CdPbS₂ (No. 156) (under an applied pressure of 0.5 GPa) was studied in GLLB-SC (remark: doubtful), where its directional harmonic mean hole mass ⟨1/m_h*⟩⁻¹ equals 0.843 m0.
Within GFN1-xTB (tight binding), bcc tungsten is found to have a bulk modulus K of 284 GPa. As measured, it has a bulk modulus of 311 GPa (bcc).
Ti₃TaS₈ (No. 164) was studied in DFT-LDA, where its volume per atom equals 17.5 Å3/atom.
Zn₂MgO₃ (No. 156) (biaxial ε_∥ = +0.75%, (101̄0) plane) was studied in DFT-LDA, where its calculated lowest direct band-gap energy E_dir equals 1.304 eV. In experiments on Zn2MgO3 (alloy, P63mc), the band gap is 3.99 eV (film, optical transmission).
Within DFT (r2SCAN), Ni₂PtZrSi₄ (No. 6) is found to have a ΔE_f of -0.52 eV per atom.
Within DFT (PBEsol), Sn2GeSeTe2 (P-3m1) (-1.6% biaxial strain in the (0001) plane) is found to have a half-trace of the in-plane stress tensor (compression negative) of -1.182 GPa.
In2HN (R3m) (on the lattice of Li2HN) was studied in r²SCAN+rVV10, where its calculated electronic band gap equals 0.00 eV.
Within GFN1-xTB (tight binding), Mo₂W₂SeS₇ (No. 8) (biaxial ε_∥ = +2%, (100) plane) is found to have a ΔE vs. the undeformed cell of 8.754 meV per atom and a half-trace of the in-plane stress tensor (compression negative) of 3.888 GPa.
A sheet of Ga₃Tl₃S₂Se₄ was studied in DFT (PBEsol), where its ΔE_f equals -0.37 eV per atom.
Within rSCAN, potassium chromite (No. 12) is found to have an electron effective mass of 1.75 m0.
Within DFT-LDA, stannite-type SnCdCu₂Te₄ (under an applied pressure of 1.5 GPa) is found to have a volume per atom of 28.3 Å3/atom.
Within hybrid DFT (HSE06), Mg₃PAs (No. 67) (uniaxial strain ∥ [001]: +2.4%, transverse dimensions constant) is found to have a calculated lowest direct band-gap energy E_dir of 1.235 eV.
Ta₆O₁₃ (No. 12) (biaxial ε_∥ = +1.6%, (001) plane) was studied in DFT (PBE) (remark: doubtful), where its ΔE vs. the undeformed cell equals 8.333 meV per atom.
Within revPBE, HfZn₂GeO₆ (No. 146) is found to have a directional harmonic mean hole mass ⟨1/m_h*⟩⁻¹ of 3.485 m0.
Sn₂AgLaO₆ (No. 123) (under an applied pressure of 8 GPa) was studied in CHGNet 0.3.0 (machine-learned potential), where its volume per atom equals 13.0 Å3/atom.
Within DFT (PBE), ordered Hg₀.₅Zn₀.₅Se (No. 156) is found to have a minimum optical phonon frequency ω_min at the Γ point (imaginary modes negative) of 31.45 cm⁻¹.